At the B1WC level, AgAlS2 (P3m1) shows a theoretical lowest direct bandgap of 2.897 eV. Experiment gives AgAlS2 (I-42d) a band gap of 3.13 eV (single crystal, room-temperature gap).

At the PET-OMat-S (machine-learned potential) level, SiTiZr (I4/mmm, tetragonal) (+1.2% (001) biaxial strain) shows a lowest ω$_{opt}$(Γ) (< 0 if imaginary) of 131.7 1/cm.

At the M05-2X level, HIIn (Immm, orthorhombic) shows a theoretical lowest direct bandgap of 4.144 eV.

At the PBEsol level, BaCoLaS$_4$ (I4mm, tetragonal) shows a bulk modulus B$_0$ of 66 GPa.